ThCu [Cmcm]
functional: DFT-r2SCAN
cell volume per atom: 22.7 Å³/atom

Ti3O3N2 [C2/m]
functional: DFT-HSE06
cell volume per atom: 11.0 Å³/atom

Cs4MgI6 [R-3c]
functional: DFT-r2SCAN
cell volume per atom: 50.3 Å³/atom

Rb3Nd3SeS5 [#173]
functional: DFT-r2SCAN
cell volume per atom: 30.3 Å³/atom

YTh2GeSi4 [#38]
functional: DFT-HSE06
cell volume per atom: 21.4 Å³/atom

tetragonal zinc orthotitanate
functional: DFT-HSE06
cell volume per atom: 10.8 Å³/atom
expt.: volume = 10.81 Å³/atom (diffraction)

Sr3RuO6 [P21/c]
functional: DFT-r2SCAN
cell volume per atom: 14.6 Å³/atom

Ti3WN5 [P3m1]
functional: DFT-r2SCAN
cell volume per atom: 9.6 Å³/atom

copper(I) tetrabromoaluminate [#112]
functional: r2SCAN+rVV10
cell volume per atom: 27.8 Å³/atom
expt.: volume = 29.04 Å³/atom (293 K, diffraction)

CsRe12Si10Sb2 [#123]
functional: DFT-r2SCAN
cell volume per atom: 16.4 Å³/atom

La4FeGa3O12 (lanthanum iron gallium oxide) [#2]
functional: DFT-r2SCAN
cell volume per atom: 11.9 Å³/atom

PbBe3ScAlO7 [#36]
functional: DFT-r2SCAN
cell volume per atom: 9.9 Å³/atom